Calculated properties

LDA predicts that monoclinic Al4Cu3 in #12 (lattice parameters set to Ni3Al4 values) has a density of states within about 0.2 eV of the Fermi level of 0.330 states/eV per atom.
PBE gives Ni6BSi2 in P-62m (+1% biaxial strain in the (0001) plane, other dimensions held) a density of states within about 0.2 eV of the Fermi level of 0.472 states/eV per atom, an energy relative to the unstrained cell of 3.004 meV/atom and a mean in-plane stress, positive in tension of 4.497 GPa.
Measurements on unstrained Si (Fd-3m) find a volume of 20.02 Å³/atom (298 K, diffraction). r2SCAN gives β-tin silicon in #141 (uniaxial [110] strain of +1.2%) a volume of 15 Å³ per atom.
Stillinger-Weber (force field) predicts that Hg3S2Se in P3m1 (remark: without LO-TO splitting) has a highest zone-center phonon frequency of 343 cm⁻¹.
PBE gives Al2Ga2SiO8 in C2/m a hole mass (harmonic mean over directions) of 3.158 m_e.
Experimentally, unstrained ZnK4P2 (R-3m) has a volume of 34.53 Å³/atom (diffraction). LDA gives orthorhombic ZnK4P2 in #20 (+4.5% isotropic strain within the (001) plane) a volume of 31 Å³ per atom.
LDA+U gives ZnCuOS in Pmmm a calculated band gap of 0.0 eV.
Measurements on ZnCd2Se3 (alloy, P63mc) find a band gap of 1.99 eV (295 K, photoluminescence). r2SCANh predicts that trigonal ZnCd2Se3 in #156 has a calculated band gap of 1.7 eV.